DFT results

crystal & symmetry & system & functional & remark & result & lab value \\
\hline
Ba$_2$H$_3$NO$_6$ & P$\bar{6}$2m & - & HSE06 & - & computed E$_{gap}$ 4.55 eV & - \\
ordered Mg$_{0.25}$Cd$_{0.5}$Zn$_{0.25}$Se & Amm2 & uniaxially strained by -1.2% along [100] & HSE06@PBE & - & computed E$_{gap}$ 1.94 eV & - \\
Cr2BiBr2I & Pmm2 & - & HSE06 & - & largest atomic spin magnetic moment 3.769 μB & - \\
Cs$_2$HfCl$_3$I$_3$ & R3m & - & PBEsol & doubtful & conduction-band effective mass 1.43 m_0 & - \\
rock-salt TiN & Fm-3m & -1% biaxial strain in the (001) plane & PBE & - & density of states within about 0.2 eV of the Fermi energy 0.416 states/eV per atom; mean Fermi velocity ⟨v$_F$⟩ 7.124 10⁵ m/s; strain energy 4.793 meV/atom; average in-plane normal stress (+ tensile, − compressive) -7.196 GPa & - \\
TaSbO$_5$ & Cmmm & P = 20 GPa & PBE & - & computed E$_{gap}$ 1.07 eV & - \\
Pb$_3$ZnS$_4$ & R$\bar{3}$m & P = 6 GPa & PBEsol & - & lattice parameter along the a axis 3.890 Å; c-axis lattice parameter 38.98 Å; volumetric mass density 7.949 g/cm3; avg. NN distance r$_{NN}$ 2.736 Å & - \\
ordered Zr$_{0.5}$Ti$_{0.5}$Si & Pmn2$_1$ & +0.5% (001) biaxial strain & MACE-MPA-0 (machine-learned potential) & - & strain energy 0.812 meV/atom; average in-plane normal stress (+ tensile, − compressive) 1.606 GPa & - \\
HfTi$_5$N$_6$ & C2/m & -0.8% (010) biaxial strain & LDA & - & longest Hf–X distance (X = first-shell neighbor) 2.156 Å; ε$_{zz}$ (z normal to the (010) plane) 0.502 % & - \\
YNiGe$_3$ & Cmmm & - & PBE & - & formation energy -0.58 eV atom⁻¹ & - \\
MnNbO$_4$ & P2/c & - & r2SCAN & not the ground state & formation energy -2.55 eV atom⁻¹ & - \\
Cs$_2$PtC$_2$ & P$\bar{3}$m1 & ε = +4.5% along [0001], all other strain components zero & PBEsol & without LO-TO splitting & highest phonon wavenumber at q = 0 (without LO–TO splitting) 1691 cm^-1 & unstrained Cs2PtC2 (P-3m1): highest zone-centre phonon 1835 cm⁻¹ (powder, Raman) \\